Calculated properties

Fe2MnPt (space group No. 25), +2% biaxial strain in the (100) plane
functional: PBE
calculated band gap: 0.00 eV

Ge2O5Sc2 (space group No. 164)
functional: rev-vdW-DF2
lattice constant a: 3.256 Å
lattice constant c: 12.83 Å
density: 4.442 g/cm³
mean distance to the nearest neighbour: 2.202 Å

Nb3Sb4Ta (space group No. 25)
functional: PBEsol
remark: doubtful: it includes the strain energy of another functional's geometry
formation energy: -0.15 eV per atom

Na5LiS6 (space group Amm2), +2.4% biaxial strain in the (010) plane, other dimensions held
functional: WC
hole mass (harmonic mean over directions): 0.981 m_e
energy relative to the unstrained cell: 5.538 meV/atom
mean in-plane stress, positive in tension: 1.624 GPa

TiSn3Se8 (space group R-3m)
functional: vdW-DF-cx
calculated band gap: 0.00 eV

Zn3Pb5O8 (space group P4mm)
functional: PBE+D3(BJ)
density: 7.734 g/cm³
mean distance to the nearest neighbour: 2.200 Å
lattice constant a: 4.009 Å
lattice constant c: 18.17 Å
mean distance from the Pb site to its 4 nearest neighbours: 2.337 Å

Li2BiAsF12 (space group P-1), +1.6% biaxial strain in the (001) plane
functional: SevenNet-l3i5 (machine-learned potential)
energy relative to the unstrained cell: 0.820 meV/atom
mean in-plane stress, positive in tension: 0.572 GPa

cubic HfO2 (space group No. 225)
functional: GW (G0W0@PBE)
calculated band gap: 5.21 eV
experiment: HfO2 (phase not stated): band gap = 5.8 eV

GaInN2 (space group No. 115), +2% uniaxial strain along [100]
functional: HSE06@PBE
calculated smallest direct gap: 1.070 eV
experiment: In0.5Ga0.5N (alloy, wurtzite, P63mc): band gap = 1.75 eV (film, 295 K, optical absorption)

Al2GaN4Sc (space group No. 156)
functional: PET-MAD-S 1.6 (machine-learned potential)
volume: 11.6 Å³ per atom

MoS4W (space group No. 187), +2.4% biaxial strain in the (0001) plane, other dimensions held
functional: vdW-DF
electron effective mass: 0.68 electron masses

GeN2Zn (space group No. 160)
functional: PET-OMAD-S+D3(BJ) (machine-learned potential)
shear modulus (Hill average): 78.76 GPa
Young's modulus (Hill average): 204.2 GPa
elastic constant C11: 291.9 GPa
elastic constant C12: 117.8 GPa
elastic constant C13: 89.45 GPa
elastic constant C33: 324.3 GPa

TaHfC2 (space group P-6m2)
functional: SCAN
calculated band gap: 0.00 eV

LiNaS6Ta2 (space group No. 65)
functional: LAK
remark: doubtful: it includes the strain energy of another functional's geometry
formation energy: -1.08 eV per atom

SiTi (space group No. 65), +1% biaxial strain in the (010) plane, other dimensions held
functional: optB86b-vdW
density of states within about 0.2 eV of the Fermi level: 0.566 states/eV per atom
mean Fermi velocity: 4.267 10⁵ m/s
energy relative to the unstrained cell: 2.864 meV/atom
mean in-plane stress, positive in tension: 3.282 GPa

Ge5Si3 (space group No. 25)
functional: LDA
volume: 20.9 Å³ per atom